Computed values

Calculations on BaCuPS4 in I-4 with HSE06 yield a calculated lowest direct bandgap of 3.483 eV. Calculations on Sn₃Pb₄S₇ in R3m, #160 with PBEsol yield an enthalpy of formation of -0.51 eV atom⁻¹. Measurements on unstrained GaSe (R3m) find a band gap of 2.0 eV. With rev-vdW-DF2, we obtain for γ-GaSe in R3m, #160 (+2.4% strain along [11̄00], no Poisson relaxation) a calculated lowest direct bandgap of 0.430 eV. With r2SCAN, we obtain for BiCd₂PO₆ in Cmc2₁, #36 (remark: doubtful) a hole effective mass m_h* harmonically averaged over directions of 4.031 m0. As measured, VSrO3 (Pm-3m) has a volume of 11.33 Å³/atom (diffraction). Calculations on cubic VSrO₃ with PBEsol yield an atomic volume of 11.1 Å3/atom. With HSE06, we obtain for Sn₄CuNi₂Co in P3m1, #156 an average DOS within approximately ±0.2 eV of the Fermi level of 0.419 states/eV per atom. With revPBE0, we obtain for TlPS₃ in Immm, #71 a calculated lowest direct bandgap of 3.603 eV and a median photon energy hν for optical transitions of 7.762 eV. Calculations on WSrO₄ in P2/c, #13 (under uniaxial strain of +3% in the [001] direction) with M05 yield a calculated lowest direct bandgap of 5.929 eV. With HSE06, we obtain for ZnHgSe₂ in Cm, #8 (Pm-ordered, unlike-pair fraction 50%) an atomic volume of 26.2 Å3/atom. With PBEsol, we obtain for Mg2CoSn in P63/mmc (-0.5% biaxial strain in the (0001) plane) an average DOS within approximately ±0.2 eV of the Fermi level of 0.548 states/eV per atom, an E_strain of 0.488 meV/atom and a mean biaxial stress (tension positive) of -1.139 GPa. Calculations on AlRu₂Lu₃ in P4/mmm, #123 (biaxial ε_∥ = -1.2%, (001) plane) with PBEsol+DMFT yield a max. long-lived d moment (PM state) of 0.090 μ_B, a largest instantaneous d-electron local moment of 1.441 μ_B and a quasi-particle mass in units of the bare band mass of 1.058. Calculations on HgMgNa₂F₆ in R3, #146 (R3-ordered, unlike-pair fraction 77%) with r2SCAN yield an enthalpy of formation of -2.83 eV atom⁻¹. Calculations on V5Co7 in C2/m with PET-OMat-S (machine-learned potential) yield a VRH shear modulus G of 73.24 GPa, an aggregate Young's modulus Y (VRH) of 196.4 GPa, a Poisson's ratio (Voigt–Reuss–Hill average) of 0.341, a polycrystalline longitudinal elastic wave velocity v_l of 6.137 km s⁻¹, a polycrystalline transverse sound velocity of 3.017 km s⁻¹ and a Debye characteristic temperature from elastic data of 447.2 K. Calculations on AlIn₃P₃As in Pmm2, #25 (in the Ga₃AlP₃As lattice) with HSE06 yield a calculated lowest direct bandgap of 2.020 eV. With HSE06, we obtain for Ag₂GeSSe₂ in Cmc2₁, #36 a cell length a of 12.45 angstrom, a unit-cell parameter b of 7.244 angstrom, a c-axis lattice parameter of 6.575 angstrom, a ρ of 5.356 g/cm^3, a mean NN distance of 2.397 angstrom and a shortest Ag nearest-neighbour distance of 2.588 angstrom. Calculations on Ga₂Ca in P6/mmm, #191 with LDA yield an atomic volume of 20.6 Å3/atom.